formula  symmetry  case  functional  remark  result  observed
Hf3TaAl2C2  P3m1  neutral C interstitial, 32-atom cell, from the pure elements  r²SCAN  -  ΔEf 1.01 eV  -
Cd5Zn2Se3Te4  P1  -  evGW@r²SCAN  -  calculated max. energy gap near EF 1.724 eV; calculated HOMO-LUMO energy gap ΔEHL 1.724 eV  -
La3Cu  P4/mmm  (110) surface, 5.1 Å film  DFT-LDA  doubtful: it includes the strain energy of another functional's geometry  surface energy per unit area 0.88 J/m2  -
trigonal CoSb2O6 (cobalt antimonate)  P-31m  -  revTPSS  not the ground state  maximum local spin moment 2.670 μB  CoSb2O6 (P42/mnm): ordered moment 3.3 μB (powder, for Co, neutron diffraction)
monoclinic Ag2BiO3  Pc  -  GGA-PBEsol  -  Voigt–Reuss–Hill shear modulus 15.91 GPa; Hill-averaged Young's modulus 45.51 GPa; νH 0.431; longitudinal wave speed cL in a polycrystal 3.869 km s⁻¹; isotropic aggregate VS 1.350 km s⁻¹; θD from elastic constants 185.3 K  -
(11-20)-oriented rhombohedral Ga3B2P3Sb2 surface  R3m  5.6 Å thick film  r²SCAN  -  surface energy per unit area 0.59 J/m2  -
Pt2Cu5Zn  Pbam  -  vdW-DF2  -  DOS near EF (about ±0.4 eV) 0.224 states/eV per atom  -
MgVO3  Cmcm  (010) surface, 20.3 Å film  HSE  -  surface energy per unit area 0.81 J/m2  -
Zn3In  -  (001) film, about 8 Å thick, with Cd for the outermost In  HSE12s  doubtful  DOS near EF (about ±0.2 eV) 0.332 states/eV per atom  -
cubic TaNi3  Pm-3n  Ti_Ta, on 1 of 8 sublattice sites  r²SCAN  -  DOS near EF (about ±0.4 eV) 0.856 states/eV per atom  -
Sc4TeSe  Cmcm  -  vdW-DF-cx  -  DOS near EF (about ±0.4 eV) 0.894 states/eV per atom  -
cuprite (copper(I) oxide)  -  (311) surface, 7.6 Å thick film  vdW-DF2  -  calculated electronic band gap 0.00 eV  bulk Cu2O (Pn-3m): band gap 2.0 eV (0 K)
Ge3C  Imm2  (100) surface, 9.3 Å film  r²SCAN  -  E_vac − EF 4.82 eV  -
trigonal CoAu2CuSn4  P3m1  neutral V_Sn (next to 3 Au and 3 Cu), 32-atom supercell, referenced to the pure elements  rMS-RPBEl  doubtful: it includes the strain energy of another functional's geometry  ΔEf 1.53 eV  -
monoclinic ordered Cd0.75Zn0.25Se  Pm  Au_Cd (site 1 of 3), on 1 of 12 sublattice sites  HSE  -  calculated max. energy gap near EF 1.187 eV; calculated HOMO-LUMO energy gap ΔEHL 0.000 eV  -
(110)-oriented tetragonal ScTiCu4Al2 surface  I41/amd  10.7 Å thick film  GGA-PBEsol  -  DOS near EF (about ±0.2 eV) 0.548 states/eV per atom  -